Calculated properties

Formula; Space group; System; Theory; Result; experimental value
tetragonal Ta8Hf; I4/mmm; -; r2SCAN; "crystal density 16.25 g/cm^3; energy of cohesion 7.73 eV/atom; density of states at the Fermi energy 1.50 per eV per atom"; -
delta-aluminium oxyhydroxide; Pmn21; -; r2SCAN+rVV10, at 0 K, by one route; spontaneous polarization 32.0 μC cm⁻²; -
cubic Au3Ba4; I-43d; -; a learned potential, quasi-harmonic to first order, on a structure that the potential relaxed and DFT didn't; "MLIP-predicted CLTE at T = 300 K, averaged over the three axes 19.5 10⁻⁶/K; average Grüneisen parameter at 300 K from a machine-learning potential 1.34; thermal pressure coefficient at 300 K from a machine-learning potential 1.55 MPa/K; linear thermal expansion coefficient along the a axis at 300 K from a machine-learning potential 19.5 10⁻⁶/K; linear thermal expansivity parallel to b at T = 300 K (machine-learned force field) 19.5 10⁻⁶/K; MLIP-predicted c-axis CTE at 300 K 19.5 10⁻⁶/K"; -
rhombohedral BiLiTe2; R-3m; -; r2SCAN; "electron DOS mass 0.67 m_0; r2SCAN electron effective mass m_n* (minimum over directions) 0.23 m_0; maximum eigenvalue of the r2SCAN electron effective mass tensor 0.42 m_0; vertical energy gap from the conduction band edge to the next band up 0.42 eV; hole density-of-states effective mass 1.05 m_0; effective hole mass m_h* along the direction of smallest mass 0.60 m_0"; -
tetragonal CuSi3P4; I-42m; -; r2SCAN; V/N 17.9 A^3/atom; -
orthorhombic Ti2DyO5; Pbam; no spin; r2SCAN; enthalpy of formation -3.49 eV/atom; -
NaMg(CO3)F; P-6; -; r2SCAN; enthalpy of formation -2.40 eV/atom; -
monoclinic Ni2SiP3; P21; wavelength: 633, thickness: 10; PBEsol, from the optical spectrum; free-carrier plasma frequency ω_p 3.44 eV; -
RbAlSi2O6; C2221; -; r2SCAN; energy above the lowest-energy combination of other phases 15 meV atom⁻¹; -
tetragonal Ga2CuLiTe4; I-4; -; HSE06; V/N 28.6 A^3/atom; -
orthorhombic Sn5Au4; Imm2; -; r2SCAN+rVV10; V/N 23.8 A^3/atom; -
cubic OsCa2H6; Fm-3m; -; HSE06; theoretical bandgap energy 4.00 eV; -
Zr4TlC3; R-3m; -; r2SCAN; enthalpy of formation -0.89 eV/atom; -
rhombohedral TaBiBa2O6; -; -; r2SCAN, averaged at 300 K; average effective mass of holes 0.44 m_0; -
Cd3SiO5; R3m; -; HSE06; enthalpy of formation -1.64 eV/atom; -
cubic silver bismuth sulfide; Fd-3m; -; r2SCAN+rVV10; V/N 22.0 A^3/atom; AgBiS2 (P-3m1): volume 22.79 Å³/atom (diffraction)